* In2GaTeSe2 (space group P3m1), -0.8% uniaxial strain along [11-20]: r2SCAN+D3(BJ) average lateral strain 0.216 %
* LiC2N3 (space group Cmcm): r2SCAN+D3(BJ) (remark: without LO-TO splitting) highest-frequency Γ mode without LO–TO splitting 2367 cm⁻¹
* RbIO3 (space group Pmn21): HSE (remark: without LO-TO splitting) highest-frequency Γ mode without LO–TO splitting 832 cm⁻¹
* MgRuNi2C (space group P4/mmm): LDA (VWN) theoretical electronic band gap 0.00 eV
* HfRh2Zn (space group Pmmm): r2SCAN+SOC atomic volume 15.2 Å3/atom
* Ag2InSnSb2 (space group R3m), -2.25% uniaxial strain along [0001]: HSE (remark: without LO-TO splitting) highest-frequency Γ mode without LO–TO splitting 142 cm⁻¹
* VMoSi2C4 (space group P3m1): r2SCAN-L atomic volume 11.2 Å3/atom
* AgAlO2 (space group I-42d): r²SCAN Hill shear modulus 27.70 GPa, modulus of elasticity (Hill average) 77.47 GPa, E − E(R-3m) 86.94 meV per atom, VRH Poisson's ratio 0.399, longitudinal sound speed in the polycrystalline material 5.479 km s⁻¹
* Pt6MgAl (space group Fm-3m): r2SCAN-L theoretical electronic band gap 0.00 eV
* TiCr5Ga2 (space group P-4m2): r²SCAN atomic volume 12.4 Å3/atom
* WC-type MoP, +2% equibiaxial strain in (11-20), other strain components zero: HSE (remark: without LO-TO splitting) highest-frequency Γ mode without LO–TO splitting 400 cm⁻¹; vs experiment: unstrained MoP (P-6m2): highest zone-centre phonon 409 cm⁻¹ (single crystal, Raman at room temperature)
* Ba2FeInO6 (space group Fm-3m): GGA-PBEsol (remark: not the ground state) total magnetic moment per atom 0.30 μ_B/atom
* Mo2RuAl (space group P4mm): r²SCAN heat of formation -0.16 eV per atom
* ZnHfS2O (space group Cc): GGA-PBEsol orientationally averaged effective hole mass (harmonic average) 0.547 mₑ, Hill shear modulus 46.28 GPa, modulus of elasticity (Hill average) 122.5 GPa, max. Γ phonon freq. (computed cell) 667.2 cm⁻¹, VRH Poisson's ratio 0.323, longitudinal sound speed in the polycrystalline material 5.304 km s⁻¹
* Mo3P (space group Pm-3n): TM (remark: doubtful) average DOS within approximately ±0.2 eV of the Fermi level 0.544 states/eV per atom
* LaHBr2 (space group R3m): TASK (remark: doubtful) orientationally averaged effective hole mass (harmonic average) 3.102 mₑ
* SrTiP2O8 (space group P-3): r²SCAN atomic volume 12.6 Å3/atom; vs experiment: SrTiP2O8 (C2/c): volume 12.90 Å³/atom (293 K, diffraction)
* zinc-blende CdS (space group F-43m), +2% uniaxial strain along [001], other dimensions held: Stillinger-Weber (force field) energy relative to the unstrained structure 3.285 meV per atom, axial stress under uniaxial loading (tensile positive) 2.095 GPa
* Y3AgAl3Ge2 (space group P-62m): r²SCAN ρ(300 K) 55.3 micro-ohm cm
* ZrSc7Sb4 (space group I-42m): r²SCAN heat of formation -0.90 eV per atom
* CsKTl2Pb2 (space group P4mm): LDA (remark: doubtful) average DOS within approximately ±0.2 eV of the Fermi level 0.286 states/eV per atom
* TaIrPtAl (space group R3m), same cell size and shape as TaIrCoAl: GGA-PBEsol average DOS within approximately ±0.4 eV of the Fermi level 0.804 states/eV per atom, max. Γ phonon freq. (computed cell) 317.4 cm⁻¹
* Ca4Po3Te (space group Pm-3m), +3.6% biaxial strain parallel to (001): r2SCAN+D3(BJ)-ATM energy relative to the unstrained structure 23.09 meV per atom, mean biaxial stress (tension positive) 2.776 GPa
* CsKPbF6 (space group P3m1): vdW-DF3-opt2 (remark: doubtful: the cell is unstable against strain in DFT) Hill shear modulus 11.93 GPa, modulus of elasticity (Hill average) 31.13 GPa, VRH Poisson's ratio 0.305, longitudinal sound speed in the polycrystalline material 2.895 km s⁻¹, isotropic aggregate V_S 1.533 km s⁻¹, elastic-constant Debye temperature T_D 194.9 K
* hexagonal MgB2, +1.5% [11-20] uniaxial strain: HSE (remark: doubtful: the k-mesh, or the interpolation on it, may be too coarse) lowest optical-branch frequency at the BZ center (negative for an imaginary mode) 277.4 cm⁻¹
* Ba8P4SO (space group C2/m): HSE ρ 4.337 g/cm³, mean nearest-neighbor separation 2.914 Å, unit-cell parameter a 16.41 Å, b lattice parameter 7.417 Å, lattice constant c 7.996 Å, β (conventional cell) 90.63 degrees
* ZrTa2Rh9 (space group P-3m1), +2% [11-20] uniaxial strain: r²SCAN lowest optical-branch frequency at the BZ center (negative for an imaginary mode) 90.70 cm⁻¹
* Cs4Sr4AsPBi2 (space group I4mm): r²SCAN effective mass of electrons 0.22 mₑ
* TiCu5 (space group F-43m): LDA atomic volume 11.9 Å3/atom
* La3Ga2 (space group I4/mmm), +3% biaxial strain parallel to (001): HSEsol average DOS within approximately ±0.2 eV of the Fermi level 1.063 states/eV per atom, mean biaxial stress (tension positive) 1.146 GPa
* KNaSbH (space group P3m1): MACE-MPA-0 (machine-learned potential) elastic stiffness c44 4.21 GPa, VRH Poisson's ratio 0.320, longitudinal sound speed in the polycrystalline material 3.254 km s⁻¹, isotropic aggregate V_S 1.675 km s⁻¹, elastic-constant Debye temperature T_D 181.2 K
* Sn2GeSi5 (space group R3m): PET-OMat-S (machine-learned potential) Hill shear modulus 39.13 GPa, modulus of elasticity (Hill average) 97.56 GPa, elastic stiffness c11 117.7 GPa, elastic stiffness c12 36.82 GPa, elastic stiffness c13 33.98 GPa, elastic stiffness c33 132.8 GPa